First-principles data

| Formula | Space group | System | experimental value | Theory | Result |
|---|---|---|---|---|---|
| Ti2SnS4Te2 | Cm | - | - | r²SCAN+rVV10 | lattice constant a 14.86 Å; lattice constant b 3.565 Å; lattice constant c 8.888 Å; density 4.465 g/cm³; mean distance to the nearest neighbour 2.509 Å; β of the conventional cell 109.1 ° |
| Rh3Pt4 | Immm | uniaxial strain ε = +2.4% along [001] | - | r2SCAN meta-GGA | lattice constant a 2.735 Å; lattice constant b 3.832 Å; lattice constant c 19.72 Å; density 17.50 g/cm³; mean distance to the nearest neighbour 2.733 Å; shortest distance from Rh to its first shell of neighbours 2.732 Å |
| CeFeSi | P4/nmm | - | a = 4.062, c = 6.752 Å (tetragonal, X-ray diffraction) | GGA-PBEsol | lattice constant a 3.992 Å; lattice constant c 6.568 Å; density 7.107 g/cm³; mean distance to the nearest neighbour 2.500 Å; shortest distance from Fe to its first shell of neighbours 2.317 Å; longest distance from Fe to its first shell of neighbours 2.317 Å |
| HfFeAl5 | P4/mmm | at 2.5 GPa | - | r2SCAN meta-GGA | lattice constant a 4.053 Å; lattice constant c 6.613 Å; density 5.645 g/cm³; mean distance to the nearest neighbour 2.528 Å; shortest distance from Fe to its first shell of neighbours 2.393 Å; longest distance from Fe to its first shell of neighbours 2.393 Å |
| Cs5AuO2Te | P4/mmm | - | - | HSE06 hybrid DFT | lattice constant a 6.001 Å; lattice constant c 9.850 Å; density 4.780 g/cm³; mean distance to the nearest neighbour 2.776 Å |
| Mo2Re2SSe7 | Cm | uniaxial strain ε = +1.6% along [001] | - | r²SCAN+D3(BJ) | lattice constant a 26.46 Å; lattice constant b 3.205 Å; lattice constant c 5.870 Å; density 7.863 g/cm³; mean distance to the nearest neighbour 2.479 Å; shortest distance from S to its first shell of neighbours 2.350 Å |
| C6H6N2O2Te | P-1 | pressurized to 1 GPa | - | r²SCAN+D3(BJ) | lattice constant a 4.812 Å; lattice constant b 5.894 Å; lattice constant c 12.91 Å; density 2.446 g/cm³; mean distance to the nearest neighbour 1.184 Å; shortest distance from C to its first shell of neighbours 1.080 Å |
| TaSnSe2 | P63/mmc | - | a = 3.42, c = 18.38 Å (powder X-ray diffraction) | r2SCAN meta-GGA | lattice constant a 3.435 Å; lattice constant c 18.47 Å; density 8.052 g/cm³; mean distance to the nearest neighbour 2.679 Å |
| alpha-tetrathiafulvalene (C6H4S4) | P2_1/c | pressurized to 6 GPa | C6H4S4 (P21/c): a = 7.364, b = 4.023, c = 13.922 Å (295 K, X-ray diffraction, on the paper's own axes) | r²SCAN+D3(BJ) | lattice constant a 6.896 Å; lattice constant b 3.520 Å; lattice constant c 12.81 Å; density 2.223 g/cm³; mean distance to the nearest neighbour 1.301 Å; shortest distance from C to its first shell of neighbours 1.075 Å |
| Ta7Mo | C2/m | - | - | r2SCAN meta-GGA | lattice constant a 9.862 Å; lattice constant b 4.641 Å; lattice constant c 6.593 Å; density 15.92 g/cm³; mean distance to the nearest neighbour 2.790 Å; β of the conventional cell 109.6 ° |
| NbMoC2 | P-6m2 | - | - | r2SCAN meta-GGA | lattice constant a 2.978 Å; lattice constant c 5.694 Å; density 8.085 g/cm³; mean distance to the nearest neighbour 2.212 Å |
| BaGe2As2 | P4_2mc | - | a = 7.786, c = 8.664 Å, density 5.37 g/cm³ (single crystal, measured density) | HSE06 hybrid DFT | lattice constant a 7.839 Å; lattice constant c 8.700 Å; density 5.373 g/cm³; mean distance to the nearest neighbour 2.628 Å; shortest distance from Ge to its first shell of neighbours 2.423 Å; longest distance from Ge to its first shell of neighbours 2.591 Å |
| C10H24P2O4 | C2/m | pressurized to 2 GPa | - | r²SCAN+D3(BJ) | lattice constant a 11.03 Å; lattice constant b 8.307 Å; density 1.383 g/cm³; mean distance to the nearest neighbour 1.201 Å; shortest distance from H to its first shell of neighbours 1.087 Å; longest distance from H to its first shell of neighbours 1.434 Å |
| In3Al3P2As4 | P3m1 | - | - | HSE06 hybrid DFT | lattice constant a 4.109 Å; lattice constant c 20.23 Å; density 4.418 g/cm³; mean distance to the nearest neighbour 2.481 Å; shortest distance from In to its first shell of neighbours 2.559 Å; longest distance from In to its first shell of neighbours 2.637 Å |
| Hf3Zr2VN6 | P3m1 | - | - | r2SCAN meta-GGA | lattice constant a 3.105 Å; lattice constant c 16.22 Å; density 10.46 g/cm³; mean distance to the nearest neighbour 2.233 Å; shortest distance from Hf to its first shell of neighbours 2.243 Å; longest distance from Hf to its first shell of neighbours 2.267 Å |
| BiO2 (bismuth tetroxide) | C2/c | biaxial ε∥ = +3%, (001) plane | BiO2 (C2/c): a = 12.367, b = 5.118, c = 5.567 Å (powder diffraction, on the paper's own axes) | r2SCAN meta-GGA | lattice constant a 12.79 Å; lattice constant b 5.337 Å; lattice constant c 5.486 Å; density 9.050 g/cm³; mean distance to the nearest neighbour 2.128 Å; shortest distance from Bi to its first shell of neighbours 2.107 Å |
| In4N2PAs | Pmm2 | pressurized to 4.5 GPa | - | r2SCAN meta-GGA | lattice constant a 3.841 Å; lattice constant b 7.698 Å; lattice constant c 5.374 Å; density 6.199 g/cm³; mean distance to the nearest neighbour 2.283 Å; shortest distance from N to its first shell of neighbours 2.212 Å |
| Mg2BeCd3Te6 | P3m1 | -0.5% biaxial strain in the (0001) plane | - | HSE06 hybrid DFT | lattice constant a 4.481 Å; lattice constant c 22.37 Å; density 4.954 g/cm³; mean distance to the nearest neighbour 2.720 Å; shortest distance from Mg to its first shell of neighbours 2.768 Å; longest distance from Mg to its first shell of neighbours 2.799 Å |
| Ag4SnSiS6 | Cm | - | - | HSE06 hybrid DFT | lattice constant a 7.151 Å; lattice constant b 11.95 Å; lattice constant c 7.166 Å; density 4.628 g/cm³; mean distance to the nearest neighbour 2.328 Å; β of the conventional cell 115.5 ° |
| Ti3Ru | Fm-3m | pressurized to 10 GPa | - | r2SCAN meta-GGA | lattice constant a 6.198 Å; density 6.827 g/cm³; mean distance to the nearest neighbour 2.684 Å; shortest distance from Ti to its first shell of neighbours 2.684 Å; longest distance from Ti to its first shell of neighbours 2.684 Å; change in volume -5.628 % |
| Ga4NP2As | P3m1 | P3m1 order with 40% unlike pairs | - | r2SCAN meta-GGA | lattice constant a 3.737 Å; lattice constant c 12.29 Å; density 4.803 g/cm³; mean distance to the nearest neighbour 2.223 Å |
| CaCrMnP2 | I-4m2 | - | - | GGA-PBEsol | lattice constant a 3.832 Å; lattice constant c 10.08 Å; density 4.689 g/cm³; mean distance to the nearest neighbour 2.424 Å |
| Fe7Ni | Cmmm | biaxial ε∥ = +2.4%, (001) plane | - | GGA-PBEsol | lattice constant a 2.872 Å; lattice constant b 4.023 Å; lattice constant c 15.43 Å; density 8.377 g/cm³; mean distance to the nearest neighbour 2.401 Å; shortest distance from Ni to its first shell of neighbours 2.401 Å |
| NbPt2Se3Te3 | Cm | pressurized to 4 GPa | - | r²SCAN+rVV10 | lattice constant a 18.86 Å; lattice constant b 3.730 Å; lattice constant c 5.796 Å; density 8.986 g/cm³; mean distance to the nearest neighbour 2.557 Å; mean distance from the Nb site to its 8 nearest neighbours 2.826 Å |
| TaWIr6 | P-6m2 | biaxial ε∥ = -1%, (0001) plane | - | r2SCAN meta-GGA | lattice constant a 5.485 Å; lattice constant c 4.452 Å; density 21.73 g/cm³; mean distance to the nearest neighbour 2.716 Å; shortest distance from Ta to its first shell of neighbours 2.742 Å; longest distance from Ta to its first shell of neighbours 2.748 Å |
| La2Zr2O7 (lanthanum zirconate) | C2/m | biaxial ε∥ = +1.5%, (001) plane | unstrained La2Zr2O7 (pyrochlore, Fd-3m): density 6.05 g/cm³ (ceramic, theoretical X-ray density, XRD lattice constant) | HSE06 hybrid DFT | lattice constant a 7.234 Å; lattice constant b 10.23 Å; lattice constant c 5.555 Å; density 4.714 g/cm³; mean distance to the nearest neighbour 2.057 Å; shortest distance from O to its first shell of neighbours 1.975 Å |
| Pt3SSe2Te3 | P3m1 | - | - | r²SCAN+rVV10 | lattice constant a 3.870 Å; lattice constant c 15.78 Å; density 9.398 g/cm³; mean distance to the nearest neighbour 2.582 Å |
| CrRuP | Pnma | biaxial ε∥ = +2.4%, (001) plane | - | r2SCAN meta-GGA | lattice constant a 6.324 Å; lattice constant b 3.864 Å; lattice constant c 6.791 Å; density 7.366 g/cm³; mean distance to the nearest neighbour 2.377 Å; shortest distance from Cr to its first shell of neighbours 2.538 Å |
| Si8Ge3C3Sn2 | Pm | - | - | r2SCAN meta-GGA | lattice constant a 6.453 Å; lattice constant b 3.659 Å; lattice constant c 12.31 Å; density 4.148 g/cm³; mean distance to the nearest neighbour 2.144 Å; β of the conventional cell 99.56 ° |
| CsNaCd2Sb2 | P-3m1 | uniaxial strain ε = -3% along [1-100] | - | r2SCAN meta-GGA | lattice constant a 4.782 Å; lattice constant c 9.677 Å; density 5.307 g/cm³; mean distance to the nearest neighbour 3.061 Å; shortest distance from Cd to its first shell of neighbours 2.821 Å; longest distance from Cd to its first shell of neighbours 3.498 Å |
| Zn4InAlO7 | P6_3/mmc | uniaxial strain ε = -0.8% along [1-100] | unstrained Zn4InAlO7 ((1,4)-type, P63/mmc): a = 3.277, c = 32.72 Å | r2SCAN meta-GGA | lattice constant a 3.234 Å; lattice constant c 32.88 Å; density 5.715 g/cm³; mean distance to the nearest neighbour 1.954 Å; shortest distance from Zn to its first shell of neighbours 1.961 Å; longest distance from Zn to its first shell of neighbours 1.984 Å |
| TbTlS2 | R-3m | - | a = 4.07, c = 22.37 Å (alpha-NaFeO2 type) | GGA-PBEsol | lattice constant a 3.970 Å; lattice constant c 22.07 Å; density 7.068 g/cm³; mean distance to the nearest neighbour 2.841 Å |